DFT results

calcite-type GaBO3 (space group R-3c) by MS2 → calculated VBM–CBM gap 4.5 eV
Se2 Si1 (space group I-42d) by PW91 (remark: doubtful: it includes the strain energy of another functional's geometry) → formation energy -0.4 eV atom⁻¹; vs measured: Se2 Si1 (Ibam): formation enthalpy -180 kJ/mol (298 K, thermochemical tables)
Ba1 Mn2 O6 Sr1 (space group P-3m1), superlattice, 2/2 stacking by PBE+U (remark: not the ground state) → largest single-site spin moment (m_max) 3.011 Bohr magnetons
Al1 As4 Ga2 Sc1 (space group Pm), superlattice, 1/1 stacking by PBE → mean atomic volume 25 Å3/atom